- Nb2MnFe3 in P63/mmc, double counting: fixed, bands: pbesol, kelvin: 600: PBEsol+DMFT at 600 K with a fixed double counting, paramagnetic E_g (DMFT, paramagnetic) 0.0 eV, m*/m_band (DMFT) 1.87, γ per formula unit (DMFT) 52.1 mJ/(mol K²), maximum single-axis long-lived local moment of the paramagnetic phase from DMFT 0.93 μB, largest DMFT instantaneous on-site magnetic moment (z component) 2.32 μB
- Mn2Fe5 in P-1, (-221) surface plane: r2SCAN electron work function 4.6 eV
- ordered Sr0.4Ca0.6O in C2/m: r2SCAN V/N 15 Å^3/atom
- Cu2O(SO4) in P43212: r²SCAN+U net magnetization 0.0 μB/atom [expt.: CuS0.5O2.5 (alloy, C2/m): saturation moment per atom 0.0575 μB (along b, 1.5 K, neutron diffraction)]
- MgSn2Sb2 in R-3m: r²SCAN+rVV10 V/N 28 Å^3/atom
- ordered BiSb1.5P1.5 in P4/mmm: r²SCAN+rVV10 V/N 25 Å^3/atom
- hexagonal P4O10 in R3c: r²SCAN+rVV10 V/N 14 Å^3/atom [expt.: volume 14.59 Å³/atom (diffraction)]
- MnGaAlTe3Se in P1: r²SCAN+rVV10 mass per unit volume 4.92 g/cm^3, signed distance to the hull of all other phases (positive above) 25 meV atom⁻¹, atomisation energy per atom 3.50 eV atom⁻¹
- CaMn2N2 in P-3m1: r2SCAN mass per unit volume 4.68 g/cm^3, signed distance to the hull of all other phases (positive above) 63 meV atom⁻¹, atomisation energy per atom 4.36 eV atom⁻¹
- NaGaSe2 in I4/mcm: HSE06 computed band-gap energy 2.6 eV
- MoMn in Pm-3m, double counting: fixed, bands: r2scan, kelvin: 600: r²SCAN+DMFT at 600 K with a fixed double counting, paramagnetic E_g (DMFT, paramagnetic) 0.0 eV, m*/m_band (DMFT) 1.44, γ per formula unit (DMFT) 9.5 mJ/(mol K²), maximum single-axis long-lived local moment of the paramagnetic phase from DMFT 0.62 μB, largest DMFT instantaneous on-site magnetic moment (z component) 1.96 μB
- K2Sb2Te3 in R-3m: rev-vdW-DF2 ΔE_f -0.3 eV atom⁻¹